DFT results

Mo2SiO6 (C2/m) by r2SCAN -> volume 9.5 Å³/atom
platinum gold molybdenum oxide PtAu$_{2}$MoO$_{6}$ (Pbcm, #57) by r2SCAN -> volume 14.8 Å³/atom
Li$_{6}$ZnV$_{3}$O$_{3}$H$_{6}$F$_{23}$ (R3, #146) by HSE06 -> volume 25.7 Å³/atom
BaMnNi3ZnGaGeAs (P4/nmm) by r2SCAN -> volume 17.3 Å³/atom
Mo5N4 (Pmm2) by r2SCAN -> volume 10.7 Å³/atom
NiAu2As2 (P21/c) by r2SCAN+rVV10 -> volume 17.1 Å³/atom
titanium monosulphide (P$\bar{6}$m2, #187) by r2SCAN -> volume 14.8 Å³/atom [measured: TiS (R-3m): volume 14.86 Å³/atom (diffraction)]
ZrAu2AsP (Pmmn) by r2SCAN+rVV10 -> volume 17.7 Å³/atom
ordered Sc$_{0.5}$In$_{0.5}$N (Fd$\bar{3}$m, #227) by r2SCAN -> volume 12.0 Å³/atom
Mg3Sb2 (I41/acd) by r2SCANh -> volume 29.3 Å³/atom [measured: Mg3Sb2 (P-3m1): volume 26.18 Å³/atom (diffraction)]
zirconium platinum antimonide Zr$_{3}$Pt$_{4}$Sb$_{4}$ (I$\bar{4}$2m, #121) by r2SCAN -> volume 23.2 Å³/atom
HfTa4C4As (P63/mmc) by r2SCAN -> volume 12.5 Å³/atom
Sc$_{6}$Mn$_{3}$Ni$_{6}$Ir$_{2}$Ga (P$\bar{3}$m1, #164) by r2SCAN -> volume 14.8 Å³/atom
yttrium iron aluminum silicide YFeAlSi$_{2}$ (P3m1, #156) by r2SCAN -> volume 19.1 Å³/atom
PaZrOs (I4mm) by r2SCAN -> volume 20.7 Å³/atom
BeScON (Pca2$_{1}$, #29) by r2SCANh -> volume 9.4 Å³/atom
aluminum niobium oxide Al$_{3}$NbO$_{6}$ (R$\bar{3}$m, #166) by r2SCAN -> volume 9.9 Å³/atom
ordered Sr$_{0.4}$Ca$_{0.6}$O (C2/m, #12) by r2SCAN -> volume 15.1 Å³/atom
lithium magnesium arsenide Li$_{2}$MgAs$_{2}$ (C2/m, #12) by r2SCAN+rVV10 -> volume 17.3 Å³/atom
calcium yttrium telluride CaY$_{2}$Te$_{4}$ (P2/m, #10) by r2SCAN+rVV10 -> volume 34.2 Å³/atom
Mg2OF2 (R-3m) by r2SCAN+rVV10 -> volume 10.6 Å³/atom
copper selenide Cu$_{2}$Se$_{3}$ (P6$_{3}$/mmc, #194) by r2SCAN+rVV10 -> volume 18.1 Å³/atom
lanthanum cobalt fluoride LaCo$_{2}$F$_{7}$ (Cm, #8) by r2SCAN+U -> volume 12.3 Å³/atom
gallium molybdenum oxide GaMoO$_{3}$ (R$\bar{3}$, #148) by r2SCAN+U -> volume 10.8 Å³/atom
TiVSiO$_{5}$ (C2/c, #15) by r2SCAN+U -> volume 11.4 Å³/atom
lanthanum titanium vanadium oxide LaTiVO$_{6}$ (Cm, #8) by r2SCAN -> volume 13.0 Å³/atom
InRuO4 (Pbcn) by r2SCAN -> volume 11.7 Å³/atom
strontium nickel oxide Sr$_{3}$NiO$_{4}$ (Pnnm, #58) by r2SCAN+U -> volume 14.8 Å³/atom
Lu$_{12}$Mo$_{4}$Fe$_{18}$CoAl (P$\bar{3}$m1, #164) by r2SCAN -> volume 16.4 Å³/atom
lanthanum oxide La$_{4}$O$_{5}$ (R$\bar{3}$m, #166) by r2SCAN -> volume 16.9 Å³/atom
tantalum molybdenum carbide TaMoC (C2/m, #12) by r2SCAN -> volume 13.2 Å³/atom
NbVSiO5 (C2/c) by r2SCAN+U -> volume 12.2 Å³/atom